Simulation summary

PBEsol predicts that Hf4Fe3Pt (space group Pmmm) (spins alternating (100) planes) has a mean atomic volume of 16 A^3/atom.
HSE06 predicts that rhombohedral lanthanum gallium oxide (space group R-3c) (+5.4% shear strain between [0001] and [1-100]) has a calculated direct gap Eg,dir of 5.541 eV, an orientationally averaged effective hole mass (harmonic average) of 1.234 m₀, an energy relative to the unstrained structure of 8.938 meV per atom and a shearing stress (τ) of 4.532 GPa. Experiment gives unstrained LaGaO3 (Pnma) a band gap of 4.4 eV.